DFT results

* ScNbPt2Sn2 [Pmn2_1, no. 31]: GGA-PBEsol bulk modulus 145 GPa
* (100)-oriented Hf5C4N surface [C2/m, no. 12], 18.7 Å slab: BEEF-vdW work function 4.32 eV
* Ru6CuRhAl16 [C2/m, no. 12]: GGA-PBEsol formation energy -0.59 eV/atom
* (11-20)-oriented CsCoF3 surface [P6_3/mmc, no. 194], 6.2 Å slab: HSE (remark: doubtful: the cells may be in different spin or electronic states, so their differences needn't come from the stated change) theoretical band gap 4.21 eV
* (001)-oriented YNiAu surface [P2_1/c, no. 14], 13.7 Å slab: HSE (remark: doubtful: it includes the strain energy of another functional's geometry) surface energy 1.40 J/m2
* Mo3Ni [Pm-3n], Ta substituting for Mo, 1 in 24: HSE density of states within about 0.4 eV of the Fermi level 0.795 states/eV per atom
* (311)-oriented L12 MnNi3 surface [Pm-3m, no. 221], 5.3 Å slab: GGA-PBEsol mean distance to the nearest neighbour 2.397 Å, distance between the film's outermost nuclei 4.222 Å, shortest distance between two atoms 2.371 Å
* NbSi [P2_13, no. 198]: r2SCAN+SOC density of states within about 0.4 eV of the Fermi level 0.452 states/eV per atom
* γ′-Ni3Al [Pm-3m, no. 221]: HLE17 density of states within about 0.4 eV of the Fermi level 0.790 states/eV per atom, spin polarisation near the Fermi level -35.73 %, largest spin moment on one atom 0.183 μB; vs observed: ordered moment 0.075 μB (cubic Cu3Au type (L1_2), for Ni, magnetisation)
* TiCu2Al3 [Pm, no. 6], neutral v(Cu) (11-fold site), 24-atom supercell: LDA density of states within about 0.4 eV of the Fermi level 0.469 states/eV per atom
* (10-10)-oriented Mn2ZnC surface [P6_3/mmc, no. 194], 7.3 Å slab: HSE (remark: doubtful) spin polarisation near the Fermi level -12.60 %
* (010)-oriented Ti4TaRu surface [C2/m, no. 12], 4.5 Å slab: HSE theoretical band gap 0.00 eV